Simulation summary

1. NaLiV2O6 (No. 5), spin polarisation off: DFT-r2SCAN volume 12.9 Å3/atom [experiment: NaLiV2O6 (C2/c): volume 13.27 Å³/atom (diffraction)]